Calculated properties

Ni2SiO4 (Fd-3m) by HSE06 => largest atomic spin magnetic moment 1.742 μ_B [expt.: Ni2SiO4 (Pnma): ordered moment = 2.03 μB (for Ni, 2 K, neutron powder diffraction)]
VCl2 (C2/m, #12) by HSE06+D3(BJ) => largest atomic spin magnetic moment 2.596 μ_B